Simulation summary

Crystal  Space group  System  Method  Remark  Result  lab value
HfSe2  C2/m, No. 12  -  rev-vdW-DF2  -  calculated band gap 0.36 eV  HfSe2 (P-3m1): band gap = 1.1 eV
Ca3PdZn8  C2/m  (100) surface, 4.4 Å film  hybrid DFT (HSE06)  doubtful: it includes the strain energy of another functional's geometry  surface energy 0.81 J/m2  -
Ag2SnS2Se  Cmc2_1, No. 36  -  DFT (r2SCAN)  -  formation energy -0.31 eV/atom  -
V2GaC  P6_3/mmc, No. 194  substitutional F on the C site, 1/8 substitution  DFT-PBEsol  -  density of states within about 0.4 eV of the Fermi level 0.633 states/eV per atom  -
(0 1 0)-oriented CaIrO4 surface  P2_1/c, No. 14  5.1 Å thick film  DFT (r2SCAN)  -  net magnetic moment 0.17 μB/atom  -
Mo2SeTe3  Pm, No. 6  2D sheet, number of layers: 1  HSE06+D3(BJ)  doubtful  work function 4.49 eV  -
Sr6ZnIn  C2/m  neutral H interstitial, 32-atom cell  DFT-PBEsol  doubtful: the average over energy may be far from the value at the Fermi level itself, and can even change the other way  density of states within about 0.4 eV of the Fermi level 0.914 states/eV per atom  -
NbSiSe  P4/nmm, No. 129  2D sheet, number of layers: 1  rVV10  -  work function 4.69 eV  -
TaC  P6_3/mmc, No. 194  neutral C vacancy defect, 36 atoms/cell  DFT (r2SCAN)  -  density of states within about 0.4 eV of the Fermi level 0.413 states/eV per atom  -
Y3Au2Zn  -  (110) film, about 13 Å thick, with Cu for the outermost Au  hybrid DFT (HSE06)  -  density of states within about 0.2 eV of the Fermi level 0.585 states/eV per atom  -
CaRhP  P2_13, No. 198  -  PBEsol+DMFT  -  largest lasting moment of a d shell in the paramagnet 0.010 μB; largest instantaneous moment of a d shell 1.095 μB; mass enhancement of the quasiparticles 1.044  -
BaRhCu2  R3m  (11-20) surface, 6.4 Å film  hybrid DFT (HSE06)  doubtful: it includes the strain energy of another functional's geometry  surface energy 0.85 J/m2  -
SrCu12  C2/m  -  BEEF-vdW  -  density of states within about 0.4 eV of the Fermi level 0.316 states/eV per atom  -
Cd5Se4Te  I-4, No. 82  -  DFT-PBEsol  -  volume 29.2 Å³/atom  -
HfTi3Cr2Si4  Amm2  -  SevenNet-0 (machine-learned potential)  -  bulk modulus 166 GPa  -
In3Ga2Al2P7  R3m  neutral Ga vacancy (site 1 of 2), 42-atom cell  DFT-PBEsol  doubtful: the moment doesn't fit the electron count, so bands are partly filled on this k-mesh  net spin moment of the cell 0.556 μB; largest spin moment on one atom 0.049 μB  -
Co2PtNi8  C2/m  -  HSEsol  -  net magnetic moment 0.97 μB/atom  -
TaFePt2  I4/mmm  neutral Ta-on-Pt antisite, 36-atom cell, from the pure elements  DFT-PBEsol  -  formation energy 1.71 eV  -
TiMnTe4  P-3m1, No. 164  -  TASK  -  density of states within about 0.4 eV of the Fermi level 0.416 states/eV per atom; spin polarisation near the Fermi level 53.77 %; largest spin moment on one atom 3.869 μB  -
Ti2TaGe  P4/mmm, No. 123  substitutional In on the Ge site, 1/8 substitution  MACE-MPA-0 (machine-learned potential)  -  substitution energy 1.19 eV  -
Au12In3Bi  Amm2  -  DFT-PBEsol  -  density of states within about 0.4 eV of the Fermi level 0.284 states/eV per atom  -
Ni2B  I4/mcm  -  BEEF-vdW  -  volume 8.9 Å³/atom  volume = 8.82 Å³/atom (diffraction)
InSb2Te4  -  neutral Te-on-In antisite in a sheet, 28 atoms/cell  MS0  -  work function 4.63 eV  -
(1 1 0)-oriented Fe2PtPd surface  P4/mmm, No. 123  3.8 Å thick film  PBEsol+SOC  -  work function 4.94 eV  -
tetragonal BaO2  -  -  hybrid DFT (HSE06)  -  volume 16.5 Å³/atom  volume = 16.52 Å³/atom (diffraction)
4Ha-TaSe2  -  substitutional Y on the Ta site (site 3 of 3), 6.25% Y-doped  WC  doubtful: the cells may differ in a second way, such as a distortion that only some of them made, so their differences needn't come from the stated change  density of states within about 0.4 eV of the Fermi level 0.604 states/eV per atom  -
(11-20)-oriented MgCrF6 surface  P312, No. 149  7.2 Å thick film  DFT (r2SCAN)  -  calculated band gap 0.15 eV  -
(11-20)-oriented BaCa2Br6 surface  P-31m, No. 162  3.7 Å thick film  r2SCAN+D3(BJ)+SOC  -  calculated band gap 4.83 eV  -
Co3NiAg2Al15  Cm  -  EAM (force field)  doubtful: it relaxed to a cell whose proportions differ from the given one's by over 8%  bulk modulus 98 GPa  -
(1 1 0)-oriented RhSn4 surface  Ccce, No. 68  5.5 Å thick film  DFT (LDA)  -  density of states within about 0.2 eV of the Fermi level 0.506 states/eV per atom  -
Pb2Si7Ge  Cm, No. 8  -  DFT (r2SCAN)  -  volume 23.6 Å³/atom  -
Mn2Fe5Ni7  P4/mmm, No. 123  substitutional Ag on the Ni site (site 2 of 4), 7.14% Ag-doped  DFT (r2SCAN)  -  density of states within about 0.4 eV of the Fermi level 0.567 states/eV per atom; spin polarisation near the Fermi level -40.68 %; net spin moment of the cell 50.08 μB; largest spin moment on one atom 3.437 μB  -